DFT results

Crystal & Space group & System & Theory & Remark & Result & observed \\
\hline
Ba2GaSbS5 & Pnma & - & an independent-particle absorption spectrum (r2SCAN+rVV10, shifted to HSE06's gap) & - & birefringence at 589 nm 0.122; refractive index at 589 nm 2.57; calculated blueshift of the optical absorption onset from the electronic band gap 0.10 eV & - \\
α-Na3PO4 & P-421c & - & DFT (r2SCAN) & without LO-TO splitting & highest phonon wavenumber at q = 0 (without LO–TO splitting) 1093 1/cm & - \\
PtSn3SiO4 & R3m & - & r2SCAN+rVV10 & - & density 7.78 g cm⁻³; E_hull (compound itself excluded from the hull) 48 meV atom⁻¹; atomization energy per atom 5.41 eV per atom & - \\
LuAcS3 & Pnma & - & DFT (r2SCAN) & - & atomic volume 24 Å^3/atom & - \\
Sm2ThAlC & P4/mmm & - & PET-OMat, quasi-harmonic to first order, on a structure that the potential relaxed and DFT didn't & - & axial thermal expansivity (1/c)(dc/dT) at 300 K from an ML potential -4.6 10⁻⁶/K & - \\
Hf13Pd13Be4Sn12 & R3 & - & DFT (r2SCAN) & - & density 10.38 g cm⁻³; E_hull (compound itself excluded from the hull) 82 meV atom⁻¹; atomization energy per atom 5.17 eV per atom; D(E_F) 0.18 per eV per atom & - \\
MgCd2TeO6 & P21/c & - & G0W0 with spin-orbit coupling & - & calculated bandgap energy 3.9 eV & - \\
Mg2SbN3 & C2/c & - & DFT (r2SCAN) & - & calculated minimum direct energy gap 2.00 eV & - \\
Tl3(SeO3)F & R3m & - & r2SCAN+rVV10 & - & maximum eigenvalue of the hole effective-mass tensor 1.56 m_0; energy separation to the next band at the valence band maximum 0.49 eV; minimum interband spacing to the next-higher band over near-edge electron states 0.86 eV; minimum splitting between the top two valence bands near the VBM 0.13 eV; average effective mass of the heavier carrier 1.02 m_0; electron–hole mass asymmetry (larger mean mass divided by smaller) 2.91 & - \\
Sr2AtIF2 & P4mm & - & DD-RSH-CAM with spin-orbit coupling & - & calculated bandgap energy 4.9 eV & - \\
Be2SiS4 & I-42m & - & DFT (r2SCAN) & - & density 2.42 g cm⁻³; E_hull (compound itself excluded from the hull) 42 meV atom⁻¹; atomization energy per atom 4.42 eV per atom & - \\
ilmenite-type CaSnO3 & - & - & r2SCAN+rVV10 & - & heat of formation -2.6 eV per atom & - \\
CaIn2P2 & P63/mmc & - & DFT (r2SCAN) & - & bulk modulus K 60 GPa & - \\
SrPdSb & P-6m2 & - & DFT-PBEsol & - & electron-phonon resistivity at 300 K 22 μΩ cm & - \\
Pt2NiGe & I4/mcm & - & r2SCAN, from the optical spectrum & - & plasma frequency of the conduction electrons 1.75 eV & - \\
BaPtBi & P-6m2 & - & r2SCAN+rVV10 & - & magnetic moment per atom 0.0 μB/atom & - \\
LiNi2Al3 & P-3m1 & - & DFT (r2SCAN) & - & heat of formation -0.5 eV per atom & - \\
Pt2CuZn & P4/mmm & - & DFT-PBEsol & - & density 15.85 g cm⁻³; D(E_F) 0.38 per eV per atom & - \\
AgIn & R-3m & - & DFT (r2SCAN) & - & magnetic moment per atom 0.0 μB/atom & - \\
YMgAu2 & Fm-3m & wavelength: 633, thickness: 10 & DFT-PBE & - & minimum principal-axis plasma energy ħω_p,min 6.40 eV; reflectance (633 nm) 65 %; LSPR quality factor −ε′/ε″ (λ = 633 nm) 1.15; lightness in CIE L*a*b* colour space 76; a* (redness/greenness) 9; yellowness (b*) 8 & - \\
Na2CdSe2 & P-4m2 & - & hybrid DFT (HSE06) & - & calculated minimum direct energy gap 1.87 eV & - \\
LaBe2N2 & P4/mbm & - & DFT (r2SCAN) & - & wavenumber of the softest optical phonon 114 1/cm; ω_max(Γ) without LO-TO splitting 1114 1/cm; rms vibrational wavenumber 579 1/cm & - \\
Al2Se3 & Cc & - & DD-RSH-CAM with spin-orbit coupling & - & calculated bandgap energy 3.5 eV & band gap 3.1 eV \\
Zr2P3S & P4mm & - & DFT (r2SCAN) & - & magnetic moment per atom 0.0 μB/atom & - \\
tetragonal BaNi2P4 & - & - & DFT-PBEsol & - & density 5.23 g cm⁻³; D(E_F) 0.36 per eV per atom & - \\
hexagonal Y2O3 & P-3m1 & - & DFT (r2SCAN) & - & density 5.54 g cm⁻³; E_hull (compound itself excluded from the hull) 55 meV atom⁻¹; atomization energy per atom 7.17 eV per atom & Y2O3 (Ia-3): density 5.01 g/cm³ (298 K), cohesive energy 7.257 eV per atom (heats of formation) \\
Na2TaSbO6 & P21/m & - & DFT (r2SCAN) & - & optical dielectric constant 4.12; lowest zone-centre optical mode frequency 87 1/cm; highest zone-centre vibrational frequency including the LO shift 920 1/cm; average frequency of the IR-active modes 138 1/cm & - \\
TlNi2S2 & I4/mmm & - & DFT (r2SCAN) & - & minimum principal-axis plasma energy ħω_p,min 0.57 eV; integrated solar absorptance A_sol of an optically flat surface 56 %; visible light transmittance of a film 200 nm thick 0.0 % & - \\
NaMgF3 & Pnma & ion: Na, by: vacancy, directions: 1 & a learned potential (on structures that it relaxed and DFT didn't) & - & E_m(V_Na) along the lowest-barrier path (MLIP) 1.21 eV & - \\
NbO-type WN & - & - & DFT (r2SCAN) & - & ρ(300 K) for 8 nm × 8 nm wire from r2SCAN 35.1 μΩ cm & - \\
Cu2BeSiS4 & I-42m & temperature: 300, mass of: Be, mass: 65.4 & Boltzmann equation in r2SCAN, with Be's mass set to 65.4 & - & orientation-averaged phonon thermal conductivity at 300 K from the Boltzmann transport equation using r²SCAN and a modified mass for one element 9.89 W/(m K); phonon thermal conductivity κ_ph in the highest-κ direction at 300 K, from the Boltzmann equation with r2SCAN and a modified mass for one element 10.04 W/(m K); smallest principal component of the lattice thermal conductivity tensor at 300 K from the Boltzmann transport equation with r²SCAN and a modified mass for one element 9.60 W/(m K); r2SCAN-BTE phonon thermal conductivity anisotropy factor (highest/lowest direction) at 300 K after changing the atomic mass of one element 1.04; mean phonon thermal conductivity of the isotopically pure crystal at 300 K from the Boltzmann transport equation in r2SCAN, with the mass of one element altered 9.96 W/(m K); r²SCAN BTE mode-averaged phonon linewidth normalized by frequency at 300 K with mass substitution on one element 2.0 % & - \\
Li2Mg2HgCd5 & Amm2 & - & r2SCAN, for the best-conducting or the mean polarisation & - & lowest plasmon energy (best-conducting or mean polarization) 8.77 eV & - \\